Simulation summary

DFT-PBEsol run on rhombohedral Si7Ge3Sn4 in R3m, +3% biaxial strain in the (10-10) plane finished: lattice parameter c = 73.06 Å, ρ = 4.178 g/cm3, average nearest-neighbor distance = 2.502 Å, shortest Ge–neighbor distance in the first coordination shell = 2.439 Å, longest Ge bond length in the first coordination shell = 2.595 Å, perpendicular strain ε_⊥ along the (10-10) normal = -2.018 %
DFT-PBEsol run on rhombohedral Zr2Nb3N5 in R-3m, at 20 GPa (remark: doubtful) finished: lattice parameter c = 37.61 Å
DFT-r2SCAN run on Rb2O6IBr in R3m, +1% biaxial strain in the (10-10) plane finished: lattice parameter c = 16.21 Å, ρ = 4.199 g/cm3, average nearest-neighbor distance = 2.003 Å, shortest I–neighbor distance in the first coordination shell = 1.809 Å, longest I bond length in the first coordination shell = 1.809 Å
DFT-PBEsol run on trigonal ordered In0.5Ga0.5Sb in P3m1, -1.2% biaxial strain in the (10-10) plane finished: lattice parameter c = 7.266 Å, ρ = 5.719 g/cm3, average nearest-neighbor distance = 2.680 Å, shortest Sb–neighbor distance in the first coordination shell = 2.638 Å, longest Sb bond length in the first coordination shell = 2.800 Å, perpendicular strain ε_⊥ along the (10-10) normal = 0.830 %
DFT-PBE run on Li2ZnCdP2 in P-4m2, -2% uniaxial strain along [100] finished: lattice parameter c = 5.979 Å, ρ = 4.062 g/cm3, average nearest-neighbor distance = 2.529 Å, shortest Zn–neighbor distance in the first coordination shell = 2.484 Å, longest Zn bond length in the first coordination shell = 2.519 Å, average transverse strain = 0.421 %
DFT-r2SCAN run on tetragonal ordered Hf0.5Zr0.5N in P4/mmm, +2% uniaxial strain along [100] finished: lattice parameter c = 4.542 Å, ρ = 10.41 g/cm3, average nearest-neighbor distance = 2.271 Å, shortest Hf–neighbor distance in the first coordination shell = 2.271 Å, longest Hf bond length in the first coordination shell = 2.287 Å, average transverse strain = -0.555 %
DFT-PBEsol run on tetragonal ordered GeHf0.5Ti0.5O3 in I4mm (remark: doubtful) finished: lattice parameter c = 8.662 Å
DFT-PBE run on lonsdaleite silicon, +1% biaxial strain in the (10-10) plane finished: lattice parameter c = 6.426 Å, ρ = 2.249 g/cm3, average nearest-neighbor distance = 2.366 Å, shortest Si–neighbor distance in the first coordination shell = 2.366 Å, longest Si bond length in the first coordination shell = 2.399 Å, perpendicular strain ε_⊥ along the (10-10) normal = -0.438 % [expt.: unstrained Si (Si(IV), hexagonal hP4, P63/mmc): a = 3.8, c = 6.28 Å (293 K, metastable phase); unstrained Si (diamond, Fd-3m): density = 2.34 g/cm³ (theoretical (fully dense))]
DFT-PBE run on tetragonal Li5VP2O9 in I4/mcm, -0.5% biaxial strain in the (100) plane finished: lattice parameter c = 7.844 Å, ρ = 2.860 g/cm3, average nearest-neighbor distance = 1.716 Å, shortest P–neighbor distance in the first coordination shell = 1.546 Å, longest P bond length in the first coordination shell = 1.567 Å, perpendicular strain ε_⊥ along the (100) normal = 0.309 %
DFT-r2SCAN run on hexagonal YGa2 in P6/mmm, -1.5% uniaxial strain along [0001] finished: lattice parameter c = 4.079 Å, ρ = 6.146 g/cm3, average nearest-neighbor distance = 2.662 Å, average transverse strain = 0.174 % [expt.: unstrained YGa2 (P6/mmm): a = 4.211, c = 4.112 Å (diffraction)]
DFT-r2SCAN run on CsSnI2Br perovskite in P4/mmm, Pmmm order finished: lattice parameter c = 6.241 Å, ρ = 4.295 g/cm3, average nearest-neighbor distance = 3.263 Å
DFT-PBEsol run on trigonal ordered Cd0.5Hg0.5Te0.875Se0.125 in P3m1, +1.6% biaxial strain in the (10-10) plane finished: lattice parameter c = 7.596 Å, ρ = 6.750 g/cm3, average nearest-neighbor distance = 2.775 Å, shortest Se–neighbor distance in the first coordination shell = 2.679 Å, longest Se bond length in the first coordination shell = 2.705 Å, perpendicular strain ε_⊥ along the (10-10) normal = -1.687 %